Computed values

## SnCd4Se5 (I-4, #82), biaxially strained by +3% in the (001) plane, cell otherwise fixed
DFT-r2SCAN results
calculated Eg: 1.5 eV

## Sc4AsSb2Bi (P2/m, #10)
DFT-HSE06 results
formation energy per atom: -1.2 eV per atom

## In2Al2N3Sb (Pm, #6), -1.5% equibiaxial strain in (100)
DFT-r2SCAN results
lowest optical-branch frequency at the BZ center (negative for an imaginary mode): 70.54 cm⁻¹

## LuCu2 (Fd-3m, #227)
DFT-r2SCAN results
volume: 16 Å^3/atom

## Cd3HgBi4As4 (P3m1)
DFT-PBEsol results
bulk elastic modulus: 45 GPa

## LaPt4Zn2 (I4/mmm)
DFT-r2SCAN results
volume: 17 Å^3/atom

## RuAl3 (P-3m1, #164)
revTPSS results
volume: 15 Å^3/atom

## alpha-tin(II) sulfide, uniaxial [010] strain of -2.25%
DFT-HSE06 results
unit cell dimension a: 11.40 Å
lattice parameter b: 3.876 Å
cell length c: 4.591 Å
volumetric mass density: 4.937 g/cm³
⟨dNN⟩: 2.624 Å
minimum first-shell coordination distance d_min of S: 2.624 Å
experimental value: SnS (Pnma): a = 11.19, b = 3.98, c = 4.33 Å (295 K, synchrotron powder XRD, on the paper's own axes); unstrained SnS (herzenbergite, Pnma): density = 5.197 g/cm³ (calculated from X-ray cell)

## In2TeSe (Cm), +3% uniaxial strain along [010], other dimensions held
HSE06+D3 results
remark: without LO-TO splitting
maximum zone-center phonon frequency (no LO-TO splitting): 210 cm⁻¹

## Ti2Ni3 (C2/m, #12)
AM05 results
DOS near EF (about ±0.4 eV): 0.899 states/eV per atom

## cubic antiperovskite Ca3SnO, -0.75% equibiaxial strain in (111)
DFT-HSE06 results
remark: without LO-TO splitting
maximum zone-center phonon frequency (no LO-TO splitting): 297 cm⁻¹

## PbSi6C (P-42m, #111)
GFN1-xTB (tight binding) results
DOS near EF (about ±0.2 eV): 0.387 states/eV per atom

## MgY2Rh2 (Immm), at 3 GPa
DFT-PBEsol results
lowest optical-branch frequency at the BZ center (negative for an imaginary mode): 114.3 cm⁻¹

## LiTl2AlCl6 (Fm-3m)
DFT (LDA) results
electron band mass: 0.36 mₑ

## ZnInAsSe (R3m), +1% biaxial strain in the (0001) plane
DFT-HSE06 results
calculated Eg: 1.0 eV

## wurtzite aluminium phosphide (P63mc, #186), P = 0.5 GPa
DFT-r2SCAN results
volume: 20 Å^3/atom

## CaRuO4 (I41/a, #88), biaxially strained by +1% in the (001) plane, cell otherwise fixed
optB88-vdW results
net spin moment: 0.0 Bohr magnetons per atom

## Y2Sc2Ge2N (I4/mmm, #139)
PET-OMat-S (machine-learned potential) results
remark: without LO-TO splitting
maximum zone-center phonon frequency (no LO-TO splitting): 504 cm⁻¹

## Mg3MoO6 (R3, #146)
DFT-PBEsol results
lowest optical-branch frequency at the BZ center (negative for an imaginary mode): 195.9 cm⁻¹
one-third of the trace of the high-frequency dielectric tensor: 4.670
orientationally averaged refractive index in the long-wavelength limit: 2.161
ne − no: -0.020

## WVC2 (Amm2, #38)
MS-PBEl results
DOS near EF (about ±0.2 eV): 0.719 states/eV per atom

## BaGa2 (Fd-3m)
MS-PBEl results
volume: 25 Å^3/atom

## YPdCd4 (F-43m)
r2SCAN+SOC results
DOS near EF (about ±0.2 eV): 0.619 states/eV per atom

## WRuIrCu (Pmmm, #47)
DFT-PBEsol results
isotropic Poisson ratio (VRH): 0.324
longitudinal wave velocity of the polycrystalline aggregate: 5.340 km s⁻¹
polycrystalline shear wave velocity: 2.725 km s⁻¹
θD^el: 380.4 K

## Si5C3 (R3m, #160), uniaxial [0001] strain of -2%
non-SCC DFTB (tight binding) results
remark: doubtful: it relaxed to a cell whose proportions differ from the given one's by over 8%
strain energy: 6.683 meV atom⁻¹
stress along the uniaxial loading direction (positive for tension): -7.197 GPa

## GeSi6C7 (R3m, #160)
DFT-r2SCAN results
volume: 11 Å^3/atom

## Ag2Cu (P4/mmm, #123)
r2SCAN+SOC results
DOS near EF (about ±0.2 eV): 0.280 states/eV per atom

## In2GaAlTe4 (C2, #5)
DFT-r2SCAN results
hole effective mass mh* harmonically averaged over directions: 0.654 mₑ

## Rh2O3(II)-type indium sesquioxide, +4.5% equibiaxial strain in (001)
r2SCAN+D3(BJ)-ATM results
strain energy: 43.94 meV atom⁻¹
avg. in-plane stress (+ = tension): 12.06 GPa

## Al2Sc3N5 (C2/m, #12)
DFT-r2SCAN results
calculated Eg: 0.9 eV

## Y4BNS2 (P2/m, #10)
PET-OMat-S (machine-learned potential) results
formation energy per atom: -1.5 eV per atom

## SrPt4Ag (F-43m)
DFT-r2SCAN results
DOS near EF (about ±0.2 eV): 0.533 states/eV per atom
directionally averaged bare plasma frequency: 4.382 eV
(ρλ)_avg over directions: 14.78 10⁻¹⁶ Ω m²

## Cs2TeF4Cl2 (I4/mmm, #139)
TPSS results
calculated smallest valence-to-conduction band gap at the same k-point: 3.283 eV